According to G0W0 with spin-orbit coupling, Mg<sub>9</sub>PdSi<sub>10</sub>P<sub>20</sub> (P1) has a theoretical E<sub>g</sub> of 1.84 eV.

According to HSE, CaNi<sub>2</sub>O<sub>4</sub> (Pbcm) has a theoretical E<sub>g</sub> of 2.26 eV.

According to HSE, Ca<sub>16</sub>Si<sub>3</sub>Sb<sub>2</sub>Te<sub>7</sub> (P1) has a theoretical E<sub>g</sub> of 1.57 eV.

According to HSE, GdLuO3 (Pnma) has a theoretical E<sub>g</sub> of 6.05 eV.

At the HSE level, PdZnAl<sub>4</sub>As<sub>4</sub> (I-4) shows a theoretical E<sub>g</sub> of 1.48 eV.

Experiment gives W0.75Mo0.25S2 (alloy, P63/mmc) a band gap of 2.27 eV (1 layer, 300 K, scanning tunnelling spectroscopy). According to DD-r2SCANH with spin-orbit coupling, ordered W<sub>0.75</sub>Mo<sub>0.25</sub>S<sub>2</sub> (P-6m2) has a theoretical E<sub>g</sub> of 1.30 eV.

At the G0W0 with spin-orbit coupling level, K<sub>3</sub>TlTiO<sub>2</sub>F<sub>4</sub> (Cm) shows a theoretical E<sub>g</sub> of 4.25 eV.

At the HSE level, La<sub>3</sub>BiTe<sub>3</sub> (P2<sub>1</sub>3) shows a theoretical E<sub>g</sub> of 0.99 eV.

According to DD-r2SCANH with spin-orbit coupling, ZnBe<sub>3</sub>O<sub>4</sub> (I-42m) has a theoretical E<sub>g</sub> of 8.08 eV.

In the lab, SbSiTe3 (R-3) shows a band gap of 0.6 eV (powder, optical absorption edge). According to HSE06+D3, SbSiTe3 (R-3) has a theoretical E<sub>g</sub> of 0.71 eV.

According to HSE, pyrochlore Dy<sub>2</sub>Pd<sub>2</sub>O<sub>7</sub> (remark: 4f levels left out) has a theoretical E<sub>g</sub> of 2.62 eV.

At the GGA-PBEsol level, RbIn31 (I4/mmm) shows a theoretical E<sub>g</sub> of 0.00 eV.